DFT results

## Rb2CaMn2Te4 (space group C2/m)
HSE06 hybrid DFT results
theoretical minimum vertical band gap: 2.867 eV
highest spin moment of any atom: 4.428 Bohr magnetons

## GeO2 (space group I4/m)
HSE06 hybrid DFT results
theoretical minimum vertical band gap: 4.920 eV
experimental value: GeO2 (rutile, P42/mnm): band gap = 4.68 eV (10 K, optical absorption)

## Zn3HgSe4 (space group Cm)
GGA-PBEsol results
theoretical minimum vertical band gap: 0.461 eV

## Pb2CdSnSe4 (space group P3m1), on the lattice of Pb2CdZnSe4
PBE0 results
theoretical minimum vertical band gap: 2.104 eV

## cubic perovskite GeTiO3
QSGW results
theoretical minimum vertical band gap: 3.406 eV
median optical transition energy: 6.037 eV

## ordered Mg0.25Cd0.75S0.25Se0.75 (space group P3m1)
r2SCANh results
theoretical minimum vertical band gap: 2.070 eV

## GaZnNO (space group Pca21), uniaxial strain ∥ [100]: +3%, transverse dimensions constant
r2SCAN meta-GGA results
theoretical minimum vertical band gap: 1.540 eV

## ordered Cd0.75Hg0.25S0.5Se0.5 (space group R3m)
r2SCAN meta-GGA results
theoretical minimum vertical band gap: 0.595 eV

## InLaS2 (space group R-3m), ε_biax = +1.5% in the (0001) plane
HSE06 hybrid DFT results
theoretical minimum vertical band gap: 2.632 eV
hole effective mass (harmonic mean over directions): 0.349 m0
strain energy: 3.007 meV/atom
average in-plane stress (tensile positive): 1.123 GPa

## tetragonal CHN, at a pressure of 1 GPa
Hartree-Fock results
theoretical minimum vertical band gap: 16.38 eV

## ordered Sn0.5Ge0.5O2 (space group Cmmm), ε_biax = -1.2% in the (100) plane
HSE06 hybrid DFT results
theoretical minimum vertical band gap: 3.149 eV

## ordered K0.5Li0.5NbS3 (space group R3), ε_biax = +3% in the (10-10) plane
MN15 results
theoretical minimum vertical band gap: 3.608 eV

## Hf2InCuO6 (space group R3)
HSE06 hybrid DFT results
theoretical minimum vertical band gap: 3.029 eV

## Zn3P2O8 (space group P-1)
r2SCAN+D4 results
theoretical minimum vertical band gap: 4.236 eV

## C4H5N3O2 (space group P1), -1% uniaxial deformation along [010]
HSE06+D3 results
theoretical minimum vertical band gap: 3.365 eV
hole effective mass (harmonic mean over directions): 1.601 m0
strain energy: 0.293 meV/atom
uniaxial stress (tension positive): -0.347 GPa

## NbLi3O4 (space group I4/mmm)
GW (G0W0@r2SCAN) results
theoretical minimum vertical band gap: 2.865 eV

## ZnWO4 (space group P2/c)
DFT-LDA results
theoretical minimum vertical band gap: 2.799 eV

## TeSe3O (space group P1), uniaxial strain ∥ [010]: +4.5%, transverse dimensions constant
B3PW91 results
theoretical minimum vertical band gap: 2.293 eV

## Hg2GeSe4 (space group I-42m)
SCAN0 results
theoretical minimum vertical band gap: 2.066 eV
median optical transition energy: 5.481 eV
experimental value: Hg2GeSe4 (low-temperature tetragonal, I-4): band gap = 1.17 eV

## ordered RuAsTe0.5Se0.5 (space group P-1), at a pressure of 4 GPa
GLLB-SC results
theoretical minimum vertical band gap: 1.244 eV

## GaScO3 (space group Pmn21)
evGW@r2SCAN results
theoretical minimum vertical band gap: 5.954 eV

## KTlI2 (space group R-3m), at 6 GPa
HSE06 hybrid DFT results
theoretical minimum vertical band gap: 3.531 eV
hole effective mass (harmonic mean over directions): 0.565 m0

## ordered AlP0.25As0.25Sb0.5 (space group Cm)
evGW0@r2SCAN results
theoretical minimum vertical band gap: 1.757 eV

## ordered In0.2Al0.8P0.2As0.8 (space group Imm2)
r2SCAN meta-GGA results
theoretical minimum vertical band gap: 1.664 eV